Cd3SSeTe (space group Imm2, no. 44) / DFT (PBE) / calculated smallest direct gap: 0.412 eV
monoclinic Pb$_{4}$Se$_{3}$Te (space group C2/m), biaxially strained by +0.75% in the (100) plane / DFT (PBE) (remark: doubtful: the gap is so narrow that the bands may be crossed or inverted) / calculated smallest direct gap: 0.239 eV
ZrHfO4 (space group P4/mmm) / DFT (r2SCAN) / calculated smallest direct gap: 3.894 eV
PtSSe, two-dimensional crystal, under an in-plane biaxial strain of +1.6% / rev-vdW-DF2 / calculated smallest direct gap: 1.530 eV
trigonal CaBe$_{2}$As$_{2}$ (space group P-3m1), ε_[0001] = -2%, uniaxial / HSE06@PBE / calculated smallest direct gap: 2.537 eV
monoclinic HfSSe (space group P2/m), biaxially strained by +1.5% in the (100) plane / GW (G0W0@LDA) / calculated smallest direct gap: 1.331 eV
trigonal MgZnO$_{2}$ (space group P3m1) / DFT (LDA) / calculated smallest direct gap: 1.647 eV; vs experiment: MgZnO2 (alloy, P63mc): band gap 4.5 eV (film)
zinc monoselenide, ε_[111] = -2%, uniaxial / B3PW91 / calculated smallest direct gap: 2.474 eV; vs experiment: unstrained ZnSe (F-43m): band gap 2.6 eV (0 K)
PbAl2HfO6 (space group R32) / DFT (PBEsol) / calculated smallest direct gap: 3.057 eV
HfGeSiO6 (space group P2) / SCAN / calculated smallest direct gap: 4.910 eV
tetragonal tin(II) bromide iodide (space group P4/nmm) / DFT (r2SCAN) / calculated smallest direct gap: 2.050 eV
CdSn3S4 (space group R-3m), +3% uniaxial strain along [0001], other dimensions held / AM05 (remark: doubtful: the gap is so narrow that the bands may be crossed or inverted) / calculated smallest direct gap: 0.213 eV
cubic LiBiHfTiO$_{6}$ (space group F-43m), at p = 12 GPa / DFT (r2SCAN) / calculated smallest direct gap: 2.016 eV
rhombohedral MgZn$_{4}$O$_{5}$ (space group R3m) / PBEsol0 / calculated smallest direct gap: 3.312 eV; vs experiment: Zn0.8Mg0.2O (alloy, Fm-3m): smallest direct gap 4.73 eV (film, abstract says band gap)
Pb2HfSnO6 (space group P4/mmm) / DFT (r2SCAN) / calculated smallest direct gap: 3.017 eV
orthorhombic In$_{3}$AlAs$_{2}$P$_{2}$ (space group Amm2) / DFT (PBE) / calculated smallest direct gap: 0.398 eV
BiSbSeTe$_{2}$, two-dimensional crystal / hybrid DFT (HSE06) / calculated smallest direct gap: 1.451 eV
rhombohedral ScBi$_{2}$GaO$_{6}$ (space group R3) / B3LYP / calculated smallest direct gap: 4.802 eV
In3GaP4 (space group Cm), -1% uniaxial strain along [001] / HSE06@PBE / calculated smallest direct gap: 1.324 eV; vs experiment: In0.75Ga0.25P (P63mc): band gap 1.6 eV (nanostructure, 10 K, photoluminescence assigned to band-to-band emission)
rhombohedral CdPbSTe (space group R3m) / hybrid DFT (HSE06) / calculated smallest direct gap: 2.232 eV
orthorhombic LiSbO$_{2}$ (space group Pmma), biaxially strained by +3% in the (001) plane / HSE06@PBE / calculated smallest direct gap: 2.925 eV
rhombohedral ScGaN$_{2}$ (space group R-3m) / DFT (PBE) / calculated smallest direct gap: 2.701 eV
monoclinic WMo$_{3}$O$_{12}$ (space group Pm), biaxially strained by +2% in the (001) plane / HSE06@PBE / calculated smallest direct gap: 4.192 eV
trigonal WMo$_{3}$S$_{4}$Se$_{4}$ (space group P3m1) / GFN1-xTB (tight binding) (remark: doubtful: it relaxed to a cell whose proportions differ from the given one's by over 8%) / calculated smallest direct gap: 0.329 eV
trigonal Mg$_{2}$Zn$_{2}$S$_{3}$Se (space group P3m1), biaxially strained by -0.8% in the (0001) plane / hybrid DFT (HSE06) / calculated smallest direct gap: 3.056 eV
hexagonal WMoSe$_{4}$ (space group P-6m2) / PBE0 / calculated smallest direct gap: 2.397 eV; vs experiment: WMoSe4 (alloy, P63/mmc): smallest direct gap 1.6 eV (80 K, reflectance)
trigonal elemental selenium (space group P3$_{1}$21) / DFT (PBE) / calculated smallest direct gap: 1.144 eV; vs experiment: smallest direct gap 1.95 eV (at an unstated temperature)
indium monophosphide / HSEsol / calculated smallest direct gap: 1.378 eV; vs experiment: band gap 1.35 eV (cubic (-43m))
orthorhombic lanthanum aluminum oxide (space group Imma), +1.12% shear deformation between [100] and [010] / rVV10 / calculated smallest direct gap: 3.960 eV; vs experiment: unstrained LaAlO3 (perovskite, R-3c): band gap 5.6 eV
orthorhombic SSeI$_{4}$ (space group Cmmm), at p = 1 GPa / TPSS / calculated smallest direct gap: 0.857 eV
Sb$_{4}$Se$_{5}$S, two-dimensional crystal, uniaxially strained in-plane by +1.6%, normal to a shortest lattice vector / DFT (r2SCAN) / calculated smallest direct gap: 1.334 eV
Al2B3N5 (space group Cm), -4.5% biaxial strain in the (001) plane, other dimensions held / PW91 / calculated smallest direct gap: 2.906 eV